First-principles data

Task: estimate the HSE06 hybrid DFT result for Cs3InF4 (R3m).
Answer: calculated electronic band gap 4.08 eV

Q: What does PBEsol+DMFT give for HfTi3Mn3Ir (Pmmm)?
A: The calculated electronic band gap is 0.00 eV.

Q: What does HSE06 hybrid DFT give for Ni6AlCu (C2/m, #12)?
A: The calculated electronic band gap is 0.00 eV.

Q: What does r2SCAN meta-GGA give for Mg6Ir2Ag (P-3m1)?
A: The calculated electronic band gap is 0.00 eV.

Q: What does HSE06 hybrid DFT give for CsK3Ac4Cl16 (R-3m)?
A: The calculated electronic band gap is 5.15 eV.

Task: estimate the HSE06 hybrid DFT result for PdS (P63/mmc).
Answer: calculated electronic band gap 0.00 eV
Experimentally, PdS (P42/m) has a band gap of 1.6 eV (approximate, n-type).

Q: What does HSE03 give for a (100)-oriented surface of TaAl (I41/amd, #141) (9.8 Å thick layer)?
A: The calculated electronic band gap is 0.00 eV.
Measurements on bulk TaAl (phase not stated) find a band gap of 0 eV (metallic, no gap).

Q: What does HISS+SOC give for SrMgPd2Ga (I-4m2, #119)?
A: The calculated electronic band gap is 0.00 eV.

Task: estimate the HSE06+D3(BJ) result for a 2D form of OsO2Cl2 (I4/mmm, #139) (2-layer).
Answer: calculated electronic band gap 0.00 eV

Q: What does PBEsol+D3(BJ) give for a (11-20) film of HgZn2S3 (about 8 Å thick (on the ordered crystal's own axes), with Se for the outermost S)?
A: The calculated electronic band gap is 1.60 eV.

Task: estimate the HSEsol result for a (110)-oriented surface of MoAl (Fd-3m, #227) (8.7 Å thick layer).
Answer: calculated electronic band gap 0.00 eV

Task: estimate the vdW-DF-cx result for a (010)-oriented surface of Pt7Cu4 (P-1, #2) (13.8 Å thick layer).
Answer: calculated electronic band gap 0.00 eV

Q: What does PBEsol+DMFT give for Li4Cd4TiAg (P4/m, #83)?
A: The calculated electronic band gap is 0.00 eV.

Task: estimate the PBEsol+DMFT result for a (010)-oriented surface of CaMn2Bi2 (P21/m, #11) (4.0 Å thick layer) (remark: not the ground state).
Answer: calculated electronic band gap 0.00 eV

Q: What does HISS give for a 2D form of CoSb2O3Br2 (P-1, #2) (2-layer) (remark: not the ground state)?
A: The calculated electronic band gap is 3.90 eV.

Q: What does r2SCAN meta-GGA give for ordered Ba0.5Sr0.5Te (R3m, #160)?
A: The calculated electronic band gap is 2.10 eV.

Task: estimate the HSE03 result for ordered Li3Ta0.5Nb0.5O4 (P-1, #2).
Answer: calculated electronic band gap 3.60 eV

Task: estimate the WC result for BeNaAgSiSe4 (I-4, #82).
Answer: calculated electronic band gap 1.43 eV

Task: estimate the DFT (PBEsol) result for Mo3PtSe3STe4 (Cm, #8).
Answer: calculated electronic band gap 0.00 eV

Task: estimate the TM result for the (11-20) surface of ilmenite-type ZnSiO3 (R-3) (9.5 Å film).
Answer: calculated electronic band gap 3.04 eV

Task: estimate the HSEsol result for a (001)-oriented surface of NiWO4 (P21/c, #14) (5.0 Å thick layer).
Answer: calculated electronic band gap 3.75 eV
In the lab, bulk NiWO4 (monoclinic wolframite, P2/c) shows a band gap of 3.0 eV (powder, 300 K, optical absorption).

Task: estimate the r2SCAN meta-GGA result for Cs2Sb (Pnma).
Answer: calculated electronic band gap 0.53 eV

Task: estimate the B1WC result for ZnIn2SeS3 (Cm, #8).
Answer: calculated electronic band gap 2.18 eV

Task: estimate the DFT (PBEsol) result for Y2SiGeO7 (P43, #78).
Answer: calculated electronic band gap 4.39 eV

Task: estimate the N12-SX result for PtNiS4 (P2/m, #10).
Answer: calculated electronic band gap 0.00 eV

Task: estimate the HSE06 hybrid DFT result for YScSb (P4/nmm, #129).
Answer: calculated electronic band gap 0.00 eV

Task: estimate the mBEEF result for CaNi2Ga2 (P4/nmm).
Answer: calculated electronic band gap 0.00 eV

Task: estimate the DFT-LDA result for Bi2S2Te (R-3m, #166).
Answer: calculated electronic band gap 1.15 eV

Q: What does r2SCAN meta-GGA give for Fe5Ga (C2/m, #12)?
A: The calculated electronic band gap is 0.00 eV.

Task: estimate the r2SCAN meta-GGA result for the (11-20) surface of Ti2Nb2C3N (R-3m) (6.2 Å film).
Answer: calculated electronic band gap 0.00 eV

Q: What does r²SCAN+SOC give for the (001) surface of SrIr4Ga2Ge4 (I-42m) (8.9 Å film)?
A: The calculated electronic band gap is 0.00 eV.

Q: What does DFT-LDA give for a (10-10)-oriented surface of WNi2 (P6/mmm, #191) (14.0 Å thick layer)?
A: The calculated electronic band gap is 0.00 eV.